{"formula": "ZrTe2", "case": "sheet", "xc": "PET-OMAD-S (machine-learned potential)", "lowest zone-centre optic mode frequency (negative when imaginary) [cm^-1]": 99.26}
{"formula": "triclinic Mg4Hf2SnSiN8", "sg": "P1", "xc": "PBEsol", "remark": "doubtful: it includes the strain energy of another functional's geometry", "enthalpy of formation [eV/atom]": -1.07}
{"formula": "orthorhombic AgTlTe", "sg": "Pnma", "xc": "PBE", "computed direct band gap [eV]": 0.680}
{"formula": "orthorhombic KScZr2O6", "sg": "Amm2", "xc": "PW91", "remark": "doubtful: it includes the strain energy of another functional's geometry", "enthalpy of formation [eV/atom]": -3.15}
{"formula": "trigonal In4Ga2PAs5", "sg": "P3m1", "case": "at p = 3 GPa", "xc": "PBEsol", "ΔV/V [%]": -4.424}
{"formula": "antiperovskite MgCNi3", "case": "-2.4% biaxial strain parallel to (001), zero out-of-plane strain", "xc": "PBEsol", "average distance from each atom to its closest neighbor [angstrom]": 2.003, "minimum first-shell distance around Ni [angstrom]": 1.842, "distance from nickel to the furthest atom in its first coordination sphere [angstrom]": 1.887}
{"formula": "InAlGa2N3P", "sg": "Pm", "case": "-2% biaxial strain in the (001) plane", "xc": "PBE", "energy relative to the unstrained structure [meV per atom]": 9.544, "average in-plane stress (tensile positive) [GPa]": -5.297}
{"formula": "cubic mercury chromium sulfide", "sg": "Fd-3m", "xc": "PBE", "magnetic moment per atom [μB/atom]": 0.86, "observed": "saturation moment per atom 0.8571 μB (2 K, SQUID magnetometry)"}
{"formula": "orthorhombic FePtPdNi", "sg": "Pmmm", "case": "(001)-plane biaxial strain: +3%", "xc": "PBE", "lattice constant a [angstrom]": 3.783, "lattice parameter b [angstrom]": 3.959, "c lattice constant [angstrom]": 3.734, "density [g/cm³]": 12.35, "average distance from each atom to its closest neighbor [angstrom]": 2.658, "minimum first-shell distance around Pd [angstrom]": 2.658}
{"formula": "hexagonal boron nitride", "sg": "P-6m2", "case": "(0001)-plane biaxial strain: +3%", "xc": "GFN1-xTB (tight binding)", "lowest zone-centre optic mode frequency (negative when imaginary) [cm^-1]": 12.66}
{"formula": "rhombohedral Mn3Fe2O5", "sg": "R-3m", "xc": "LDA", "D(E) averaged from about 0.2 eV below to about 0.2 eV above EF [states/eV per atom]": 0.705, "spin polarization near EF [%]": -5.14, "highest spin moment of any atom [μ_B]": 4.282}
{"formula": "SrSnS3", "sg": "R3m", "xc": "PBE", "remark": "doubtful: it includes the strain energy of another functional's geometry", "enthalpy of formation [eV/atom]": -0.70}
{"formula": "CdZnSSe", "sg": "Pmm2", "case": "-1% biaxial strain in the (010) plane", "xc": "SevenNet-l3i5 (machine-learned potential)", "energy relative to the unstrained structure [meV per atom]": 1.360, "average in-plane stress (tensile positive) [GPa]": -0.882}
{"formula": "trigonal TiSnS4", "sg": "P-3m1", "xc": "GW (G₀W₀@PBE)", "computed bandgap energy [eV]": 1.16}
{"formula": "monoclinic zirconium titanate", "sg": "Pc", "case": "-0.75% [100] uniaxial strain", "xc": "PET-MAD-S 1.6+D3(BJ) (machine-learned potential)", "atomic volume [Å^3/atom]": 10.8}
{"formula": "tetragonal lead titanium oxide", "case": "+1.6% [110] uniaxial strain", "xc": "r2SCAN", "remark": "without LO-TO splitting", "ω_max(Γ) [cm^-1]": 673, "observed": "unstrained PbTiO3 (tetragonal perovskite, P4mm): highest zone-centre phonon 626.8 cm⁻¹ (ceramic, 300 K, unpolarised Raman)"}
{"formula": "tetragonal SnCdO2", "sg": "P4mm", "xc": "rev-vdW-DF2", "lattice constant a [angstrom]": 4.006, "c lattice constant [angstrom]": 14.06, "density [g/cm³]": 5.809, "average distance from each atom to its closest neighbor [angstrom]": 2.227, "minimum first-shell distance around Cd [angstrom]": 2.165, "distance from cadmium to the furthest atom in its first coordination sphere [angstrom]": 2.256}
{"formula": "trigonal In2GaAlN4", "sg": "P3m1", "case": "at p = 3 GPa", "xc": "HSE06@PBE", "computed bandgap energy [eV]": 1.63}
{"formula": "cubic Sr2SnPbO6", "sg": "Fm-3m", "xc": "PBE", "atomic volume [Å^3/atom]": 14.7}
{"formula": "BeZn4S5", "sg": "I-4m2", "xc": "PET-OMAD-S (machine-learned potential)", "enthalpy of formation [eV/atom]": -0.87}
{"formula": "hexagonal TaNb4P5", "sg": "P-6m2", "case": "(0001)-plane biaxial strain: +2%", "xc": "PBEsol", "strain along the (0001) plane normal [%]": -1.598}
{"formula": "monoclinic GaAl5As6", "sg": "Cm", "case": "+2% [100] uniaxial strain", "xc": "HSE06@PBE", "computed bandgap energy [eV]": 1.70}
{"formula": "TiWAl6", "sg": "P4/mmm", "xc": "PET-OMAD-S (machine-learned potential)", "shear modulus (VRH average) [GPa]": 62.76, "Hill-averaged Young's modulus [GPa]": 161.3, "c11 [GPa]": 174.7, "c12 [GPa]": 147.3, "c13 [GPa]": 57.14, "c33 [GPa]": 251.9}
{"formula": "trigonal lanthanum scandate", "sg": "P3m1", "case": "at p = 1.5 GPa", "xc": "SCAN", "atomic volume [Å^3/atom]": 13.7, "observed": "LaScO3 (Pnma) at ambient pressure: volume 13.31 Å³/atom (diffraction)"}
{"formula": "Zn2SO", "sg": "Cm", "case": "+4.5% shear strain between [001] and [100]", "xc": "WC", "average electron effective mass [m_0]": 0.16}
{"formula": "rhombohedral LiNbP2", "sg": "R-3m", "xc": "PBEsol", "density [g/cm³]": 4.130, "average distance from each atom to its closest neighbor [angstrom]": 2.534, "lattice constant a [angstrom]": 3.350, "c lattice constant [angstrom]": 20.08, "average nearest-neighbor distance at the 12-coordinate Li site [angstrom]": 2.978}
{"formula": "GaAl3O6", "sg": "Pm", "xc": "HSE06@PBE", "computed bandgap energy [eV]": 4.84, "observed": "GaAl3O6 (alloy, R-3c): band gap 7.88 eV (film, XPS energy-loss onset)"}
{"formula": "Pt3Ir5Si4", "sg": "P3m1", "xc": "MACE-MPA-0 (machine-learned potential)", "atomic volume [Å^3/atom]": 15.0}
{"formula": "rhombohedral B2NP", "sg": "R3m", "xc": "PBE", "average electron effective mass [m_0]": 0.41}
{"formula": "Ca2SrPBi", "sg": "P4/mmm", "xc": "PBE", "atomic volume [Å^3/atom]": 32.6}
{"formula": "monoclinic AsSbSe2Te", "sg": "P2/m", "xc": "PET-MAD-S 1.6+D3(BJ) (machine-learned potential)", "bulk modulus B [GPa]": 37}
{"formula": "TaNb5As3P3", "sg": "Cm", "xc": "PET-OMat-S (machine-learned potential)", "shear modulus (VRH average) [GPa]": 97.42, "Hill-averaged Young's modulus [GPa]": 246.6, "Poisson's ratio (Voigt–Reuss–Hill average)": 0.266, "longitudinal wave velocity of the polycrystalline aggregate [km s⁻¹]": 6.236, "transverse sound velocity vt of the polycrystalline aggregate [km s⁻¹]": 3.522, "ΘD (elastic) [K]": 453.8}